Simulation summary

MgBe2As2 [P-3m1] by rSCAN => shear modulus (Hill average) 52.22 GPa, Young's modulus (Hill average) 129.3 GPa, elastic constant C11 180.8 GPa, elastic constant C12 41.19 GPa, elastic constant C13 32.82 GPa
SSeSn [P3m1, #156] by PBE+D3(BJ) => shear modulus (Hill average) 21.56 GPa, Young's modulus (Hill average) 53.40 GPa, elastic constant C11 112.6 GPa, elastic constant C12 30.67 GPa, elastic constant C13 13.64 GPa
cuprite Cu2O by DFT-LDA => shear modulus (Hill average) 4.56 GPa, Young's modulus (Hill average) 13.54 GPa, elastic constant C11 156.3 GPa, elastic constant C12 141.5 GPa, elastic constant C44 3.27 GPa; vs experimental value: shear modulus 10.3 GPa (single crystal, ultrasonic), Young's modulus 30.12 GPa (cuprite), C11 116.5 GPa (pulse-echo), C12 105 GPa, C44 10.9 GPa (4 K, ultrasonic pulse echo)
In4N3P [P-43m, #215] by PBE+D3(BJ) (remark: doubtful) => shear modulus (Hill average) 38.78 GPa, Young's modulus (Hill average) 103.5 GPa, elastic constant C11 135.3 GPa, elastic constant C12 87.92 GPa, elastic constant C44 53.94 GPa, Poisson's ratio (Hill average) 0.334
AsInO4 [P3121, #152] by MACE-MPA-0 (machine-learned potential) => shear modulus (Hill average) 12.66 GPa, Young's modulus (Hill average) 31.19 GPa, elastic constant C11 30.39 GPa, elastic constant C12 10.46 GPa, elastic constant C13 12.14 GPa, elastic constant C33 49.25 GPa
rocksalt NSc by rev-vdW-DF2 => shear modulus (Hill average) 161.3 GPa, Young's modulus (Hill average) 383.5 GPa, elastic constant C11 406.3 GPa, elastic constant C12 104.9 GPa, elastic constant C44 168.8 GPa, Poisson's ratio (Hill average) 0.189
zinc-blende CdTe [F-43m] by bond-order (force field) => shear modulus (Hill average) 15.75 GPa, Young's modulus (Hill average) 41.38 GPa, elastic constant C11 51.97 GPa, elastic constant C12 29.48 GPa, elastic constant C44 19.74 GPa; vs experimental value: shear modulus 14.2 GPa, Young's modulus 36.5 GPa (polycrystal, 298 K, hot-pressed), C11 53.5 GPa (300 K), C12 36.1 GPa, C44 20.18 GPa (293 K)
As2Ga3P [Imm2, #44], in the unit cell of In3PAs2 by DFT (PBEsol) (remark: doubtful) => shear modulus (Hill average) 30.61 GPa, Young's modulus (Hill average) 61.07 GPa, Poisson's ratio (Hill average) -0.003, longitudinal speed of sound in a polycrystal 3.928 km/s, transverse speed of sound in a polycrystal 2.781 km/s, elastic Debye temperature 298.2 K
Hg8S4Te3Se [P3m1] by Stillinger-Weber (force field) => shear modulus (Hill average) 17.31 GPa, Young's modulus (Hill average) 46.88 GPa, elastic constant C11 74.91 GPa, elastic constant C12 43.01 GPa, elastic constant C13 40.04 GPa, elastic constant C33 85.43 GPa
Mg3ZnO4 [Pm-3m] by DFT (PBE) => shear modulus (Hill average) 103.3 GPa, Young's modulus (Hill average) 254.0 GPa, energy relative to the P3m1 structure -32.06 meV/atom, Poisson's ratio (Hill average) 0.229, longitudinal speed of sound in a polycrystal 8.260 km/s
HfOs [Pm-3m] by MACE-MPA-0 (machine-learned potential) => shear modulus (Hill average) 115.7 GPa, Young's modulus (Hill average) 298.3 GPa, elastic constant C11 386.0 GPa, elastic constant C12 160.5 GPa, elastic constant C44 117.7 GPa, Poisson's ratio (Hill average) 0.289
ordered NaTa0.5Nb0.5O3 [R3, #146] by MACE-MPA-0 (machine-learned potential) => shear modulus (Hill average) 57.58 GPa, Young's modulus (Hill average) 147.2 GPa, elastic constant C11 208.3 GPa, elastic constant C12 68.72 GPa, elastic constant C13 64.08 GPa, elastic constant C33 186.7 GPa